* Pt2NiGa (space group P4/mmm, no. 123): HSE06 (remark: doubtful: the run may have ended in a false, metastable or unconverged electronic or spin state) net magnetic moment 0.3 μB/atom
* Pd5Ge (space group C2/m): PBEsol density of states within about 0.2 eV of the Fermi level 0.615 states/eV per atom
* Ca3SeSi3 (space group Cmmm, no. 65): r²SCAN density 2.128 g/cm³, mean distance to the nearest neighbour 2.575 Å, lattice constant a 5.897 Å, lattice constant b 13.63 Å, lattice constant c 5.503 Å, mean distance from Si to its nearest neighbour 2.161 Å
* K4Pd2S3O3 (space group Cm, no. 8): BLYP (remark: doubtful: it includes the strain energy of another functional's geometry) energy of mixing from K2PdO3 and K2PdS3 in the C2/m structure 68.62 meV/atom
* Cd4Zn2Se3STe2 (space group C2, no. 5): HSE06 calculated smallest direct gap 1.383 eV
* Ba2MnTeO6 (space group Fm-3m, no. 225), +1.5% biaxial strain in the (001) plane: PBE0 (remark: not the ground state) largest spin moment on one atom 4.403 μB, energy relative to the unstrained cell 3.538 meV/atom, mean in-plane stress, positive in tension 2.627 GPa; vs measured: unstrained Ba2MnTeO6 (Fm-3m): ordered moment 4.34 μB (for Mn, 2.1 K, neutron powder diffraction)
* In4Al3As2Sb5 (space group R3m): vdW-DF (remark: doubtful: it includes the strain energy of another functional's geometry) formation energy -0.2 eV/atom
* Pd9AlIn2 (space group Immm, no. 71): r2SCAN+rVV10 calculated band gap 0.0 eV
* Au7Si (space group Fm-3m, no. 225): PBEsol density of states within about 0.2 eV of the Fermi level 0.297 states/eV per atom, shear modulus (Hill average) 17.36 GPa, Young's modulus (Hill average) 50.30 GPa, elastic constant C11 177.0 GPa, elastic constant C12 155.3 GPa, elastic constant C44 23.85 GPa
* ordered Hf0.5Zr1.5CAs (space group P3m1, no. 156): r2SCAN+rVV10 calculated band gap 0.0 eV
* MgCuO2 (space group Cmme), +1.5% uniaxial strain along [010]: r²SCAN (remark: without LO-TO splitting) highest zone-center phonon frequency 538 cm-1
* In5AlSb6 (space group P3m1, no. 156): optB88-vdW (remark: doubtful: it includes the strain energy of another functional's geometry) formation energy -0.1 eV/atom